Calculated properties

Calculations on 4H-stannic sulfide (+1.8% [0001]/[1-100] shear strain) with HSE06+D3 yield a theoretical band gap of 2.35 eV. When unstrained SnS2 (4-layer polytype, P63mc) is measured, the band gap is 2.22 eV (optical absorption).